Computed values

Formula, Symmetry, Method, Remark, B_0 [GPa], experiment
Na2SnF6, P-31m, PET-MAD-S 1.6 (machine-learned potential), -, 49, -
WP, P-6m2, DFT-PBEsol, -, 259, -
ordered Cu3In0.5Al0.5, "P-6m2, No. 187", PET-OMAD-S (machine-learned potential), -, 124, -
Ag1 Zn1 Zr1, "P4/nmm, No. 129", MACE-MPA-0 (machine-learned potential), -, 86, -
Al2 As7 Ga2 In3, "R3m, No. 160", PET-OMat-S+D3(BJ) (machine-learned potential), -, 62, -
Al1 Au2 Mg1 Zn1, "P3m1, No. 156", SevenNet-0 (machine-learned potential), -, 84, -
Hg1 Na2 S3 Se1 Si1, "Cm, No. 8", SevenNet-0 (machine-learned potential), -, 25, -
Bi1 Ca2 Cs2 Sb1, "P4mm, No. 99", DFT-PBEsol, -, 18, -
Zn2Sn2BiP2As, C2, PET-MAD-S 1.6 (machine-learned potential), -, 57, -
magnesium chromate(VI), "Cmcm, No. 63", PET-OMAD-S (machine-learned potential), -, 65, -
ordered MgSe0.4Te0.6, "I-4m2, No. 119", hybrid DFT (HSE06), -, 41, -
lithium hexafluoroplumbate(IV), "P-31m, No. 162", hybrid DFT (HSE06), -, 58, -
Ge4 Mo1 V1, "C2/m, No. 12", PET-OMAD-S (machine-learned potential), -, 154, -
ordered ZnS0.25Se0.5Te0.25, "Cm, No. 8", Stillinger-Weber (force field), -, 79, -
Y4Te5Se3, Fmm2, DFT-PBEsol, -, 71, -
calcium metavanadate, "C2/m, No. 12", DFT-PBEsol, -, 28, "bulk modulus = 49.1 GPa (powder, high-pressure synchrotron X-ray diffraction)"
Sc2CSe, P63/mmc, PET-OMAD-S (machine-learned potential), -, 114, -
Bi1 Ca1 Fe1 Hf1 O6, "R3, No. 146", MACE-MPA-0 (machine-learned potential), not the ground state, 133, -
Pt4Si3Ge5, P-43m, optB88-vdW, -, 112, -
Au1 Cu2 Sb1 Se4, "I-42m, No. 121", PET-OMat-S (machine-learned potential), -, 59, -
In2 Se1 Sn1, "I-42d, No. 122", DFT-PBEsol, -, 40, -
Ge1 Li1 Os1 Ta1, "F-43m, No. 216", DFT-PBEsol, -, 206, -
ordered NaGa0.5Al0.5O2, "I-4, No. 82", MACE-MPA-0 (machine-learned potential), -, 74, -
ordered Al0.25In0.75P0.5As0.25Sb0.25, "P1, No. 1", DFT-PBEsol, -, 61, -
As1 Br1 Se1, "P2_1/m, No. 11", rVV10, -, 26, -
Al1 In3 N6 Sc2, "P3m1, No. 156", DFT-PBEsol, -, 201, -
Ag1 Ga1 Hg2 S2 Se2, "Fmm2, No. 42", PET-OMAD-S (machine-learned potential), -, 57, -
CdMg4S2Te3, Cm, DFT-PBEsol, -, 44, -
KBaSrLa3Ca6, I4mm, DFT-PBEsol, -, 15, -
Ga1 La1 Zn3, "I4mm, No. 107", PET-OMat-S (machine-learned potential), -, 67, -
As3 B3 Ga2 Sb2, "Imm2, No. 44", DFT-PBEsol, -, 92, -
Bi2Pd, I4/mmm, DFT-PBEsol, -, 67, -